Computed values

hybrid DFT (HSE06) run on lithium thioindate (space group Pna21, No. 33) finished: computed band gap = 3.3 eV [experiment: band gap 3.59 eV (298 K)]
r²SCAN+rVV10 run on corundum-type Mg4Ta2O9 (remark: the highest of several in any direction) finished: LO phonon at Γ = 814 cm⁻¹
hybrid DFT (HSE06) run on LuCd4O(BO3)3 (space group Cm, No. 8) finished: computed least direct gap = 3.84 eV
PBE0 run on Pb4Ga4GeS12 (space group P-421c) finished: volume = 25 Å³/atom [experiment: volume 23.43 Å³/atom (293 K, diffraction)]
HSE06+D3 run on SmPd2Al3 (space group P6/mmm, No. 191) finished: lattice constant a = 5.331 Å, lattice constant c = 4.142 Å [experiment: a = 5.397, c = 4.199 Å (single crystal, 20 K, single-crystal neutron diffraction)]
DFT-PBE run on EuTiO3 (space group Pm-3m) finished: isotropic shear modulus = 99.9 GPa, isotropic Young's modulus = 252 GPa, isotropic Poisson's ratio = 0.262, elastic constant C11 = 326 GPa, elastic constant C12 = 102 GPa, elastic constant C13 = 102 GPa [experiment: Young's modulus 280 GPa (from the resonant ultrasound elastic moduli of Li et al.), C11 307.2 GPa (cubic perovskite, single crystal, 288 K, resonant ultrasound spectroscopy), C12 107.1 GPa (at 288 K, by resonant ultrasound spectroscopy, on a single crystal)]
HSE06, corrected for spin-orbit coupling run on orthorhombic bismuth tantalate finished: computed band gap = 4.3 eV [experiment: BiTaO4 (P-1): band gap 2.77 eV (powder, UV-visible diffuse reflectance)]
r²SCAN+D4 run on Na3VB6O13 (space group P212121, No. 19) finished: lattice constant a = 7.636 Å, lattice constant b = 10.151 Å, lattice constant c = 12.367 Å [experiment: a = 7.736, b = 10.188, c = 12.57 Å (273 K, diffraction, on the paper's own axes)]
vdW-DF-cx run on Heusler Co2TiSn (space group Fm-3m) finished: volume = 14 Å³/atom [experiment: volume 13.91 Å³/atom (diffraction)]
optB86b-vdW run on potassium tetracyanomercurate (space group Fd-3m, No. 227) finished: formation energy = 0.0 eV/atom [experiment: formation enthalpy -32.2 kJ/mol, or -0.0303 eV/atom]
PET-OMat (a learned potential that was trained on PBE), at its own relaxed structure and not DFT's run on rhodium silicide (space group P21/c, No. 14) finished: volume = 13 Å³/atom [experiment: volume 13.04 Å³/atom (diffraction)]
r²SCAN+D4 run on aluminium iodide (space group P21/c, No. 14) finished: lattice constant a = 9.674 Å, lattice constant b = 6.149 Å, lattice constant c = 12.032 Å, cell angle β = 108.00 degrees